Calculated properties

(110)-oriented Bi5Ga2Ba5 surface [C2/m], slab thickness = 13.4 Å
functional: DFT (LDA)
remark: doubtful: it includes the strain energy of another functional's geometry
surface energy γ: 0.7 J/m²

Zr2Si [I4/mmm], (100) surface, 3.9 Å film
functional: DFT-PBEsol
density of states within about 0.2 eV of the Fermi energy: 1.390 states/eV per atom

(100)-oriented NbSc2Si2 surface [P4/mbm], slab thickness = 13.7 Å
functional: hybrid DFT (HSE06)
density of states within about 0.2 eV of the Fermi energy: 0.672 states/eV per atom

VLaO4 [P21/c]
functional: r2SCAN+rVV10
theoretical widest gap in the density of states around EF: 3.938 eV
theoretical ε(lowest unoccupied) − ε(highest occupied): 3.938 eV
experiment: band gap = 3.5 eV (monoclinic monazite, powder)

ordered In0.875Ga0.125Se, point defect V_In (q = 0) (site 1 of 3) in a sheet, 32-atom supercell
functional: hybrid DFT (HSE06)
remark: doubtful
net μ_spin per cell: 0.000 μB
maximum local spin moment: 0.000 μB

KNa2NiO2 [I4/mmm]
functional: PET-OMat-S (machine-learned potential)
volume: 17 Å³ per atom

BiSnIn [F-43m]
functional: DFT (r2SCAN)
density of states within about 0.2 eV of the Fermi energy: 0.373 states/eV per atom
average vF: 6.985 10⁵ m/s

Rb2TcCl2Br4 [I4/mmm], (101) surface, 17.5 Å film
functional: DFT (r2SCAN)
density of states within about 0.2 eV of the Fermi energy: 1.433 states/eV per atom

(001)-oriented Rh2Ir surface [I41/amd], slab thickness = 5.7 Å
functional: hybrid DFT (HSE06)
remark: doubtful: it includes the strain energy of another functional's geometry
surface energy γ: 3.0 J/m²

Ir4P3N5 [P1]
functional: DFT-PBEsol
formation energy: -0.1 eV atom⁻¹

BaNiGe3 [Fmm2]
functional: DFT (r2SCAN)
density of states within about 0.4 eV of the Fermi energy: 0.367 states/eV per atom

ordered In0.5Ga0.125Al0.375Sb [R3m], point defect Cd_In (site 1 of 2), 1/8 substitution
functional: r2SCAN+SOC
remark: doubtful: it includes the strain energy of another functional's geometry
substitution energy E_sub: 0.6 eV